Calculated properties

When rhombohedral germanium(II) selenide (GeSe) (R-3m, No. 166) is calculated with DFT-HSE06, the theoretical band gap is 0.2 eV. Experimentally, GeSe (Pnma) has a band gap of 1.0 eV (single crystal, optical absorption).
When cubic TaIrCo<sub>4</sub> (F-43m, No. 216) is calculated with DFT-PBEsol, the bulk modulus is 254 GPa.
When monoclinic Ta<sub>2</sub>CdCl<sub>6</sub> (C2/m, No. 12) is calculated with HSE06+D3(BJ) (remark: without LO-TO splitting), the highest zone-center phonon frequency is 366 cm⁻¹.
When NiPt2Au9 (C2/m) (+1.5% biaxial strain in the (001) plane) is calculated with DFT-PBEsol, the density of states within about 0.4 eV of the Fermi level is 0.551 states/eV per atom, the energy relative to the unstrained cell is 4.537 meV/atom and the mean in-plane stress, positive in tension is 2.876 GPa.
When cubic Ir<sub>4</sub>N (Pm-3m, No. 221) is calculated with DFT-PBEsol, the formation energy is 0.8 eV per atom.
We ran PET-OMAD-S+D3(BJ) (machine-learned potential) on α-perfluoromethane and found that its volume is 15 Å³ per atom. In experiments on it, the volume is 13.28 Å³/atom (diffraction).
We ran DFT-PBEsol on tetragonal Zr<sub>2</sub>Ag<sub>3</sub> (P4/nmm, No. 129) and found that its bulk modulus is 127 GPa.
We ran rVV10 on triclinic C<sub>2</sub>F<sub>6</sub>O<sub>3</sub> (P-1, No. 2) (under 4.5 GPa) and found that its lowest optical phonon at the zone centre (negative if imaginary) is 59.12 cm⁻¹.
We ran SevenNet-0 (machine-learned potential) on rhombohedral Y<sub>2</sub>RuTe (R-3m, No. 166) and found that its lowest optical phonon at the zone centre (negative if imaginary) is 81.53 cm⁻¹.
We ran TASK on KCuH2 (C2/m) and found that its theoretical band gap is 2.4 eV.
We ran HLE17 on monoclinic Ge<sub>2</sub>TeSe<sub>4</sub>S<sub>2</sub> (C2, No. 5) (-3% uniaxial deformation along [010], cell otherwise fixed) (remark: doubtful: the gap is so narrow that the bands may be crossed or inverted) and found that its theoretical band gap is 0.1 eV.
When monoclinic RbPBr<sub>6</sub> (C2/m, No. 12) (+1.5% (001) biaxial strain) is calculated with DFT-HSE06 (remark: without LO-TO splitting), the highest zone-center phonon frequency is 373 cm⁻¹.
When monoclinic Sr<sub>4</sub>GeTeI<sub>2</sub> (P2/m, No. 10) (uniaxial strain ∥ [100]: +3%) is calculated with rev-vdW-DF2, the volume is 39 Å³ per atom.
We ran HSE06+D3(BJ) on γ-GaSe (R3m) and found that its theoretical smallest direct gap is 1.855 eV. Experimentally, it has a band gap of 2.1 eV (Photoluminescence).
We ran DFT-r2SCAN on hexagonal YGe<sub>2</sub> (P6/mmm, No. 191) and found that its volume is 22 Å³ per atom.
When trigonal Hf<sub>3</sub>ZrCN<sub>3</sub> (P3m1, No. 156) is calculated with AM05, the density of states within about 0.2 eV of the Fermi level is 0.252 states/eV per atom.